Simulation summary

Compound, Symmetry, System, Functional, Result, experiment
Ag₃Pd₂Mo₂Cl₁₃, P1̄, -, r²SCAN+U+rVV10, "theoretical smallest direct band-gap energy Eg,dir 1.04 eV", -
CsKTa₂Se₆, Cm, -, r²SCAN+rVV10, E_form -1.13 eV per atom, -
BaPtSb, Pnma, -, DFT-r2SCAN, magnetic moment 0.00 μ_B/atom, -
Pb2MnReO6, P2/c, -, r²SCAN+U, theoretical Eg 0.21 eV, -
ordered Ba₀.₇₅Sr₀.₂₅O, Pm3̄m, -, DFT-r2SCAN, magnetic moment 0.00 μ_B/atom, -
LuYCl6, Cc, -, DD-r²SCANH with spin-orbit coupling, theoretical Eg 7.95 eV, -
Cs5Fe2P4, C2, -, DFT-r2SCAN, "theoretical smallest direct band-gap energy Eg,dir 0.18 eV", -
calcite-type MgCO₃, -, -, DFT-r2SCAN, volume per atom 9.2 Å³/atom, volume 9.31 Å³/atom (diffraction)
Tl₄CuInTe₄, I222, -, DFT-HSE06, theoretical Eg 0.65 eV, -
Cs₂ReCl₆, Fm3̄m, -, DFT-PBE, D_calc 3.68 g/cc; decomposition energy ΔEd (compound minus competing phases) -112 meV per atom; E_coh 3.38 eV per atom, -
grossular (Ca₃Al₂Si₃O₁₂), -, -, an optimally tuned hybrid (PBE-based), theoretical difference between the minimum direct gap and the fundamental gap with the optimally tuned hybrid functional 0.00 eV; optimally tuned short-range exact-exchange fraction 34.6 %; quadratic spread of the Wannier function used to tune the functional 0.91 Å², -
Y₃C₂, P3̄m1, -, DFT-r2SCAN, D_calc 4.54 g/cc; decomposition energy ΔEd (compound minus competing phases) 10 meV per atom; E_coh 5.94 eV per atom; total density of states (TDOS) at EF 0.32 per eV per atom, -
TlCuHfTe₃, Cmmm, -, r²SCAN+rVV10, K0 38 GPa, -
BaMn3O4, P63mc, -, r²SCAN+U, highest magnetic moment on any atom 3.97 Bohr magnetons; μ0M 0.00 T; energy of the lowest non-ferromagnetic order relative to the ferromagnetic state -91 meV per magnetic atom, -
YScCu₂Ge₂, P3̄m1, element: H, DFT-r2SCAN, average H binding energy at interstitial sites 0.14 eV per atom; volumetric strain ΔV/V0 due to filling with H 3.8 %; energy of the H-filled structure relative to competing phases 61 meV per atom; magnitude of ΔV per incorporated H atom 2.0 Å3; avg. E_bind of H inserted into the host 0.14 eV, -
KSr2ScSe4, Cmmm, -, DFT-r2SCAN, r2SCAN electronic dielectric constant 5.18, -